Calculated properties

Within PBEsol, grattarolaite (Fe3PO7) (R3m, rhombohedral) (-2.25% biaxial strain in the (0001) plane, other dimensions held) (remark: not the ground state) is found to have a lowest ω_opt(Γ) (< 0 if imaginary) of -35.01 cm^-1. MgZnBi4O12 (Pm, monoclinic) (-0.8% biaxial strain in the (001) plane) was studied in PBEsol, where its cell parameter a equals 5.301 Å, its b-axis length equals 7.791 Å, its cell parameter along the c axis equals 5.755 Å, its crystal density equals 7.808 g/cm^3, its average nearest-neighbor distance equals 2.081 Å and its shortest Bi nearest-neighbour distance equals 2.076 Å. Ti6NbN7 (R-3m, rhombohedral) (at 9 GPa) was studied in PBE, where its ΔV/V equals -2.963 %. PbFe2HfO6 (R32, rhombohedral) was studied in WC, where its D(E) averaged from about 0.2 eV below to about 0.2 eV above E_F equals 0.449 states/eV per atom, its spin polarisation near the Fermi level equals -79.26 % and its largest local magnetic moment (spin contribution) equals 2.545 μB. Within PBEsol, ZnSnAl4O8 (C2/m) is found to have a calculated electronic band gap of 0.3 eV. Within r2SCANh, alpha-PbO2-type SnO2 is found to have a calculated electronic band gap of 2.9 eV. As measured, SnO2 (Pbcn) has a band gap of 3.74 eV (film, optical transmission). Within PW91, CsCl-type ScAl (-0.5% biaxial strain in the (001) plane) is found to have a D(E) averaged from about 0.2 eV below to about 0.2 eV above E_F of 0.404 states/eV per atom and a mean carrier speed at the Fermi energy of 4.461 10⁵ m/s. MnRh2Sn (Fm-3m, cubic) (on the lattice of MnRh2Ge) was studied in PET-OMat-S (machine-learned potential), where its lowest ω_opt(Γ) (< 0 if imaginary) equals 183.7 cm^-1. Within PBE, SnSi3Ge4 (Pmm2, orthorhombic) (+1% biaxial strain in the (001) plane) is found to have a lowest ω_opt(Γ) (< 0 if imaginary) of 60.14 cm^-1. Within PET-OMat-S (machine-learned potential), Fe2CoMn (P2/m, monoclinic) is found to have a lowest ω_opt(Γ) (< 0 if imaginary) of 165.1 cm^-1. Within r2SCAN, HfSi3O8 (Fmm2) is found to have a volume of 20 Å3/atom. Within PBE, RhMoAl2 (P4/mmm, tetragonal) is found to have a formation energy per atom of -0.5 eV atom⁻¹. Ir2GeSi (P2_1, monoclinic) (+1.5% biaxial strain in the (001) plane, other dimensions held) was studied in PBE+rVV10L (remark: doubtful), where its D(E) averaged from about 0.2 eV below to about 0.2 eV above E_F equals 0.132 states/eV per atom. HfTa2N3 (P2/m, monoclinic) was studied in PET-OMat-S (machine-learned potential), where its polycrystalline shear modulus in the Voigt-Reuss-Hill approximation equals 80.17 GPa, its E_Hill equals 219.8 GPa, its VRH Poisson's ratio equals 0.371, its polycrystalline longitudinal sound velocity equals 5.174 km/s, its S-wave velocity of the polycrystalline material equals 2.346 km/s and its Debye temperature Θ_D from the average sound velocity equals 353.4 K. Within PBEsol, WC-type TaC (P-6m2) is found to have a D(E) averaged from about 0.2 eV below to about 0.2 eV above E_F of 0.809 states/eV per atom and a mean carrier speed at the Fermi energy of 3.762 10⁵ m/s. Within PBE, YHF (F-43m) (at 4 GPa) is found to have a volume of 13 Å3/atom. Within LDA, alpha-NaAsF6 is found to have a formation energy per atom of -2.6 eV atom⁻¹. Within MACE-MPA-0 (machine-learned potential), ScMn5Sn2C2 (I4/mmm) is found to have a formation energy per atom of -0.2 eV atom⁻¹. Within PBEsol, In2O3 (P-3m1, trigonal) is found to have a B_0 of 144 GPa. In the lab, In2O3 (cubic bixbyite, Ia-3) shows a bulk modulus of 192.7 GPa (single crystal). MnFe3B4 (Pm, monoclinic) was studied in PET-OMat-S (machine-learned potential), where its B_0 equals 238 GPa. CuZr (R-3m, rhombohedral) was studied in MACE-MPA-0 (machine-learned potential), where its formation energy per atom equals 0.1 eV atom⁻¹. TiAlN2 (P4/mmm) was studied in PBEsol, where its formation energy per atom equals -1.5 eV atom⁻¹. Within SCAN, Ni3Cu4 (I4/mmm, tetragonal) is found to have a D(E) averaged from about 0.2 eV below to about 0.2 eV above E_F of 0.704 states/eV per atom, a spin polarisation near the Fermi level of -32.59 % and a largest local magnetic moment (spin contribution) of 0.635 μB. Within PBE, TaVO4 (Cmmm, orthorhombic) (spins alternating (001) planes) is found to have a crystal density of 7.266 g/cm^3 and an average nearest-neighbor distance of 2.002 Å.